Calculated properties

1. W6Fe3Mn12NiNaO36 (space group P1, #1): r2SCAN+U mean atomic volume 11 Å³/atom
2. Fe7Zn2O12 (space group Imm2, #44): r2SCAN+U mean atomic volume 11 Å³/atom
3. Mg2SrGe (space group P4/nmm, #129): r2SCAN mean atomic volume 25 Å³/atom
4. Ga2ZrO5 (space group Pbam): r2SCAN mean atomic volume 10 Å³/atom
5. MgCs9As8Cl7 (space group P-42m, #111): r2SCAN+rVV10 mean atomic volume 41 Å³/atom
6. MgSiO5C (space group P1, #1): r2SCAN+rVV10 mean atomic volume 11 Å³/atom
7. Ba3NbBi3O (space group Pnma): r2SCANh mean atomic volume 38 Å³/atom
8. CrSi3 (space group Fmmm, #69): r2SCAN mean atomic volume 13 Å³/atom
9. ZrInN (space group P3m1, #156): r2SCAN mean atomic volume 17 Å³/atom
10. SiAs2S5 (space group P-42_1m, #113): r2SCAN+rVV10 mean atomic volume 27 Å³/atom
11. TiCrSiO5 (space group C2/c, #15): r2SCAN+U mean atomic volume 11 Å³/atom
12. As2Te3 (space group Cmc21): r2SCAN+D4 mean atomic volume 36 Å³/atom [measured: As2Te3 (C2/m): volume 28.25 Å³/atom (diffraction)]